{"formula": "GaBi", "case": "(110) film, about 11 Å thick", "xc": "GGA-PBE", "work function [eV]": 3.98}
{"formula": "SrNi2Ge2", "sg": "I4/mmm", "case": "(100) surface, 4.1 Å film", "xc": "GGA-PBEsol", "work function [eV]": 3.68}
{"formula": "fluorite-type NiSi2(110) slab", "case": "d_slab = 5.8 Å", "xc": "GGA-PBEsol", "work function [eV]": 5.04, "expt.": "NiSi2 (Fm-3m): work function = 5.03 eV"}
{"formula": "Sn", "sg": "Fm-3m", "case": "(111) surface, 8.2 Å film", "xc": "LDA", "work function [eV]": 3.79, "expt.": "Sn (β (white), I41/amd): work function = 4.42 eV (photoelectric)"}
{"formula": "MoSi2-type Au2Al(001) slab", "case": "d_slab = 4.4 Å", "xc": "GGA-PBEsol", "work function [eV]": 4.77}
{"formula": "AgAl", "case": "(11-20) film, about 9 Å thick, with Ga for the outermost Al", "xc": "GGA-PBE", "work function [eV]": 4.07}
{"formula": "dhcp La(0001) slab", "case": "d_slab = 6.1 Å", "xc": "AM05", "work function [eV]": 2.30, "expt.": "La (P63/mmc): work function = 3.5 eV (photoelectric measurement)"}
{"formula": "orthorhombic TiCoCu2(110) slab", "sg": "Pmmm", "case": "d_slab = 8.7 Å", "xc": "GGA-PBEsol", "remark": "doubtful", "work function [eV]": 4.46}
{"formula": "rhombohedral GeSb2Se4", "sg": "R3m", "case": "2D form, 2-layer slab", "xc": "LDA", "remark": "doubtful", "work function [eV]": 5.91}
{"formula": "hexagonal close-packed Zr(0001) slab", "case": "d_slab = 10.2 Å", "xc": "LDA", "work function [eV]": 4.60, "expt.": "Zr (hcp, P63/mmc): work function = 4.1 eV (298.15 K)"}
{"formula": "NiSi", "case": "slab cut parallel to the (001) plane, roughly 11 Å in thickness, outermost Ni sites occupied by Co", "xc": "GGA-PBE", "work function [eV]": 4.33}
{"formula": "HfSnSe4", "case": "sheet", "xc": "GGA-PBEsol", "work function [eV]": 5.80}
{"formula": "monoclinic NiAl5(100) slab", "sg": "C2/m", "case": "d_slab = 13.3 Å", "xc": "r²SCAN", "work function [eV]": 4.15}
{"formula": "TiP-type HfP(11-20) slab", "sg": "P63/mmc", "case": "d_slab = 7.3 Å", "xc": "r²SCAN", "work function [eV]": 4.01}
{"formula": "PdSe2", "sg": "Pa-3", "case": "(100) surface, 12.6 Å film", "xc": "GGA-PBEsol", "work function [eV]": 4.90, "expt.": "PdSe2 (puckered pentagonal layered, Pbca): work function = 4.88 eV (film, 20 layers, Kelvin probe force microscopy)"}
{"formula": "VB", "case": "slab cut parallel to the (110) plane, roughly 8 Å in thickness, outermost V sites occupied by Hf", "xc": "GGA-PBE", "work function [eV]": 3.77}